Simulation summary

When tetragonal C1 La1 Sn1 Ti2 (space group P4/mmm) is calculated with DFT (PBEsol), the cell volume per atom is 19 Å³ per atom.

We ran r2SCAN meta-GGA on rhombohedral ordered Sr₀.₅Ca₁.₅Pt₃Cu (space group R3m) and found that its cell volume per atom is 18 Å³ per atom.

When orthorhombic ordered Hf₀.₂₅Zr₀.₂₅Ti₀.₅TaGe (space group Amm2) (P = 8 GPa) is calculated with r2SCAN meta-GGA, the cell volume per atom is 17 Å³ per atom.

When zinc-blende GaP is calculated with PET-OMAD-S (machine-learned potential), the cell volume per atom is 20 Å³ per atom. Experimentally, it has a volume of 20.24 Å³/atom (diffraction).

We ran HSE06 hybrid DFT on orthorhombic Ga2 In1 Ni3 Ti3 (space group Amm2) and found that its cell volume per atom is 14 Å³ per atom.

We ran r2SCAN meta-GGA on Sc8LiMg3 (space group Cm) and found that its cell volume per atom is 24 Å³ per atom.

When orthorhombic Au2 Ba2 Ge4 Sb1 Sn1 (space group Amm2) is calculated with HSE06 hybrid DFT, the cell volume per atom is 25 Å³ per atom.

We ran r2SCAN meta-GGA on tetragonal Ge2 Ni1 Pd2 Ru1 (space group P4̄m2) (uniaxial [001] strain of +1.5%) and found that its cell volume per atom is 14 Å³ per atom.

When CuAl4InO8 (space group R3m) is calculated with HSE06 hybrid DFT, the cell volume per atom is 10 Å³ per atom.

We ran HSE06 hybrid DFT on tetragonal Bi1 Gd2 O2 (space group I4/mmm) ((001)-plane biaxial strain: +1%) and found that its cell volume per atom is 21 Å³ per atom.

When tetragonal ordered TiRhAs₀.₅P₀.₅ (space group P4̄m2) is calculated with r2SCAN meta-GGA, the cell volume per atom is 16 Å³ per atom.

We ran PET-MAD-S 1.6 (machine-learned potential) on cubic Al1 Sb1 (space group F4̄3m) ((001)-plane biaxial strain: -2.4%) and found that its cell volume per atom is 29 Å³ per atom. In the lab, unstrained Al1 Sb1 (F-43m) shows a volume of 28.86 Å³/atom (diffraction).

We ran DFT (PBEsol) on tetragonal B2 Ga2 N1 Sr1 (space group I4/mmm) (P = 5 GPa) and found that its cell volume per atom is 13 Å³ per atom.

When rhombohedral Pb3 S1 Te3 Zn1 (space group R3m) is calculated with HSE06 hybrid DFT (remark: doubtful: the cell may not be fully relaxed), the cell volume per atom is 30 Å³ per atom.

When monoclinic Hg1 Mo1 O4 (space group C2/c) (uniaxial [100] strain of +2.4%) is calculated with WC, the cell volume per atom is 13 Å³ per atom. In experiments on unstrained Hg1 Mo1 O4 (C2/c), the volume is 13.58 Å³/atom (diffraction).

We ran PET-OMat-S (machine-learned potential) on orthorhombic ordered Zn₀.₇₅Hg₀.₂₅S (space group Cmmm) and found that its cell volume per atom is 18 Å³ per atom.

When IrPdCuGa (space group F-43m) (at 5 GPa) is calculated with HSE12s, the cell volume per atom is 13 Å³ per atom.

We ran MACE-MPA-0 (machine-learned potential) on orthorhombic Ba2 Na1 O5 Ta1 (space group Immm) and found that its cell volume per atom is 18 Å³ per atom.

When orthorhombic Ir2 Mo1 Ti3 (space group Cmmm) ((001)-plane biaxial strain: +1%) is calculated with r2SCAN+SOC, the cell volume per atom is 15 Å³ per atom.

We ran HSE06 hybrid DFT on Ni3InSn2 (space group P6/mmm) (-3% biaxial strain in the (0001) plane) and found that its cell volume per atom is 16 Å³ per atom.

When tetragonal Ag1 Ba2 N1 Pt1 (space group P4/mmm) is calculated with SOGGA, the cell volume per atom is 24 Å³ per atom.

When monoclinic H2 Rb2 Te1 (space group C2/c) is calculated with r2SCAN meta-GGA, the cell volume per atom is 31 Å³ per atom.

We ran r2SCAN meta-GGA on cubic ordered Al₀.₂₅In₀.₇₅P (space group P4̄3m) (uniaxial [111] strain of -3%) and found that its cell volume per atom is 24 Å³ per atom.

We ran r2SCAN meta-GGA on monoclinic Cl2 Hg1 O2 Sr2 (space group C2/m) and found that its cell volume per atom is 22 Å³ per atom.